First-principles data

compound & symmetry & system & method & bulk modulus [GPa] & experiment \\
\hline
ordered Cd0.5Hg0.5Br2 & C2/m & - & LDA & 28 & - \\
Fe7Pt & Cmmm & - & MACE-MPA-0 (machine-learned potential) & 200 & - \\
CrNbN2 & P4/mmm & - & MACE-MPA-0 (machine-learned potential) & 227 & - \\
SrFe2SnO6 & P4/mmm & - & PET-OMat-S (machine-learned potential) & 141 & - \\
Mg4PI5 & P-62m & - & PBE & 22 & - \\
Au & Fm-3m & - & PBEsol & 176 & bulk modulus 172 GPa (298 K, adiabatic, polycrystalline average) \\
TaVN2 & P-6 & - & PET-OMAD-S (machine-learned potential) & 297 & - \\
Sn2Ge7Pb3 & P3m1 & - & MACE-MPA-0 (machine-learned potential) & 43 & - \\
antifluorite magnesium germanide & Fm-3m & - & r²SCAN & 56 & bulk modulus 54.6 GPa (Voigt average from measured stiffnesses) \\
ordered Sn0.75Si0.25O2 & Immm & - & PBE & 175 & - \\
La2MoO6 & P-31m & - & PBEsol & 160 & - \\
BaPI & Cc & - & PBE & 26 & - \\
GaP & P63/mmc & at 1.5 GPa & rev-vdW-DF2 & 48 & GaP (F-43m) at ambient pressure: bulk modulus 88.7 GPa \\
Co5Pd & P-3m1 & - & EAM (force field) & 183 & - \\
2H-gallium arsenide & - & constrained to the AlAs lattice & MACE-MPA-0 (machine-learned potential) & 70 & unstrained GaAs (F-43m): bulk modulus 76 GPa (polycrystal, 298 K) \\
ordered Ta0.25Nb0.75Sb & C2 & - & MACE-MPA-0 (machine-learned potential) & 148 & - \\
AgInTe2 & I-42d & - & r²SCAN & 44 & bulk modulus 34.01 GPa (powder) \\
cubic perovskite CsCdBr3 & Pm-3m & - & LDA & 34 & - \\
CaZrRh2In10 & Pmmm & - & PET-MAD-S 1.6 (machine-learned potential) & 68 & - \\
ordered Ba0.5Ca0.5TiO3 & P4mm & - & r2SCAN+rVV10 & 133 & - \\
ordered In0.5Ga0.5P & P3m1 & constrained to the InGaAs2 lattice & PET-OMat-S (machine-learned potential) & 33 & - \\
Bi5Sb3Se12 & Pm & - & MACE-MPA-0+D3(BJ) (machine-learned potential) & 34 & - \\
ZnSn2CuO4 & P4mm & - & SevenNet-l3i5 (machine-learned potential) & 77 & - \\
Sr2SnNbO6 & P4/mmm & - & PBE & 111 & - \\